When Ag6ZnO8 [Fm-3m] is calculated with DFT-PBEsol, the volume is 15.3 Å3/atom.
We ran PET-MAD-S 1.6 (machine-learned potential) on ZrGe [Pnma] and found that its volume is 18.9 Å3/atom.
We ran DFT-PBEsol on vanadium dioxide [P-1, no. 2] and found that its volume is 11.4 Å3/atom. In the lab, VO2 (P21/c) shows a volume of 9.84 Å³/atom (diffraction).
We ran DFT-r2SCAN on Ag3Pt2 [P42/m, no. 84] and found that its volume is 16.4 Å3/atom.
When Mo2RhTi3 [P4/mmm, no. 123] is calculated with PET-OMat-S (machine-learned potential), the volume is 15.5 Å3/atom.
We ran PET-MAD-S 1.6 (machine-learned potential) on BaGa2Ge2 [Cmcm] and found that its volume is 24.1 Å3/atom.
We ran DFT-r2SCAN on Al3CoRhRu [P3m1, no. 156] and found that its volume is 12.6 Å3/atom.
When As2Ca4CdMgP2 [Cm, no. 8] is calculated with DFT-PBEsol, the volume is 23.9 Å3/atom.
We ran DFT-r2SCAN on LaRuSn [C2/m, no. 12] and found that its volume is 24.2 Å3/atom.
We ran r²SCAN+D3(BJ)-ATM on Cd2Mg2S5Zn [Imm2, no. 44] and found that its volume is 22.8 Å3/atom.
We ran DFT-PBEsol on TiMoN [I41md] and found that its volume is 11.8 Å3/atom.
We ran r²SCAN+SOC on Ca6SnSiNF [F-43m] and found that its volume is 22.5 Å3/atom.
When ordered Ba0.5Sr0.5Au2 [Immm, no. 71] is calculated with DFT-PBEsol, the volume is 25.9 Å3/atom.
When AgLa2Mg4Pt [Amm2, no. 38] is calculated with r²SCAN+D3(BJ), the volume is 23.8 Å3/atom.
When BiLa2Te2Y [C2, no. 5] is calculated with DFT-HSE06, the volume is 33.0 Å3/atom.
When Cu3VSTe3 [R3m] is calculated with DFT-PBEsol, the volume is 23.0 Å3/atom.
We ran DFT-r2SCAN on CoPdTi2 [Cmmm, no. 65] and found that its volume is 14.1 Å3/atom.
When TiAu3Zn3 [R-3] is calculated with MACE-MPA-0 (machine-learned potential), the volume is 17.4 Å3/atom.
We ran vdW-DF2 on MgNi2Pd2Pt4 [Imm2, no. 44] (remark: doubtful) and found that its volume is 16.0 Å3/atom.
We ran DFT-PBEsol on BaCo2Ga5 [Immm, no. 71] and found that its volume is 17.9 Å3/atom.
We ran DFT-HSE06 on diniobium carbide [P-3m1, no. 164] and found that its volume is 13.9 Å3/atom.
When CTi2V [P63/mmc, no. 194] is calculated with DFT-PBEsol, the volume is 12.9 Å3/atom.
When Ca8In2Pt [C2/m, no. 12] is calculated with DFT-r2SCAN, the volume is 31.5 Å3/atom.
When scheelite-type lithium scandium tetrafluoride is calculated with r²SCAN+rVV10, the volume is 10.2 Å3/atom.
When Cs2CuMnCl6 [I4/mmm] is calculated with DFT-PBEsol, the volume is 25.3 Å3/atom.
When IrPtRh2 [P4/mmm, no. 123] is calculated with DFT-PBEsol, the volume is 14.0 Å3/atom.
When CsIn2O2Rb [Cm, no. 8] is calculated with SevenNet-l3i5 (machine-learned potential), the volume is 29.2 Å3/atom.
We ran DFT-HSE06 on NaAcPo2 [R-3m] and found that its volume is 39.3 Å3/atom.
When Mo4Pd4Ti3V [I4mm, no. 107] is calculated with DFT-r2SCAN, the volume is 15.3 Å3/atom.
We ran PET-OMat-S (machine-learned potential) on ordered PbSe0.5Te0.5 [Pmm2, no. 25] and found that its volume is 33.3 Å3/atom.
We ran PET-OMAD-S (machine-learned potential) on CuHfInPd [F-43m, no. 216] and found that its volume is 16.6 Å3/atom.
When AlLaLu2O6 [Pmn21, no. 31] is calculated with DFT-PBEsol, the volume is 13.0 Å3/atom.